Simulation summary

Hf5CN4 (space group R-3m, rhombohedral), biaxial ε_∥ = +0.75%, (0001) plane | LDA | volume 11.4 Å³/atom
magnesium germanium nitride (space group R3m, rhombohedral) | PBE | volume 12.3 Å³/atom
CaCdAsI (space group Pmm2, orthorhombic), uniaxial strain ε = +1% along [001] | HSE06@PBE | calculated band gap 1.69 eV
KAu5 (space group P6/mmm, hexagonal) | PBE | density of states within about 0.2 eV of the Fermi level 0.226 states/eV per atom
Mn2SnS4 (space group Cmmm, orthorhombic) | PBE (remark: doubtful) | density of states within about 0.2 eV of the Fermi level 0.088 states/eV per atom
In2AlSb2As (space group P3m1, trigonal) | PBE+D3 | formation energy -0.17 eV/atom
Cd3Sb2 (space group Pn-3m, cubic) | PBEsol | volume 30.2 Å³/atom
Ni4Si3Ge (space group Pm, monoclinic), biaxial ε_∥ = -1.5%, (010) plane | PET-OMat-S (machine-learned potential) | energy relative to the unstrained cell 1.267 meV/atom | mean in-plane stress, positive in tension -1.029 GPa
InSb3STe2Se3 (space group Cm, monoclinic) | HSE03 | calculated smallest direct gap 0.792 eV
MgCdSn2O6 (space group R3, rhombohedral), 10 GPa | LDA (remark: doubtful) | hole mass (harmonic mean over directions) 1.970 m_e
calcium hydride chloride (space group P63/mmc, hexagonal) | PBE0@PBE | calculated smallest direct gap 5.810 eV
silica (space group Pna21, orthorhombic), biaxial ε_∥ = +3%, (001) plane | PET-MAD-S 1.6 (machine-learned potential) | energy relative to the unstrained cell 4.096 meV/atom | mean in-plane stress, positive in tension 1.439 GPa
ScB5N6 (space group P-62m), on the lattice of AlB5N6 | LDA (remark: doubtful) | hole mass (harmonic mean over directions) 1.683 m_e
MoRu3 (space group P-6m2, hexagonal), uniaxial strain ε = +3% along [11-20] | revPBE | density of states within about 0.2 eV of the Fermi level 0.979 states/eV per atom | mean Fermi velocity 4.564 10⁵ m/s
Pb2AsTaO6 (space group Amm2, orthorhombic) | PBEsol | volume 14.6 Å³/atom
TiCoAgAl (space group P4mm, tetragonal) | PBEsol | lattice constant a 2.840 Å | lattice constant c 6.946 Å | density 7.163 g/cm³ | mean distance to the nearest neighbour 2.546 Å | shortest distance from Al to its first shell of neighbours 2.457 Å | longest distance from Al to its first shell of neighbours 2.937 Å
CoMo (space group R-3m) | SCAN (remark: not the ground state) | density of states within about 0.2 eV of the Fermi level 0.762 states/eV per atom | mean Fermi velocity 5.329 10⁵ m/s | spin polarisation near the Fermi level 1.26 % | largest spin moment on one atom 1.605 μB
LiGaBr4 (space group Cmmm), on the lattice of LiAlBr4 | r2SCAN | hole mass (harmonic mean over directions) 1.072 m_e
IrPtCu6 (space group P-6m2, hexagonal) | PBE | formation energy 0.02 eV/atom
In2GaSb3 (space group I-4m2, tetragonal) | PBEsol | bulk modulus 45 GPa
AgCuO4 (space group Amm2, orthorhombic) | PBEsol | density of states within about 0.2 eV of the Fermi level 0.713 states/eV per atom
MgAlCH (space group P4/mmm, tetragonal), uniaxial strain ε = -0.75% along [110] | r2SCAN | volume 9.8 Å³/atom
tetragonal PbTiO3 (space group P4mm), +1.6% uniaxial strain along [001] | r2SCAN (remark: doubtful: it relaxed to a cell whose proportions differ from the given one's by over 8%) | volume 13.2 Å³/atom [measured: unstrained PbTiO3 (P4mm): volume 12.62 Å³/atom (298 K, diffraction)]
molybdenum mononitride (space group P63/mmc, hexagonal) | PBEsol | volume 9.8 Å³/atom [measured: MoN (P63mc): volume 10.01 Å³/atom (diffraction)]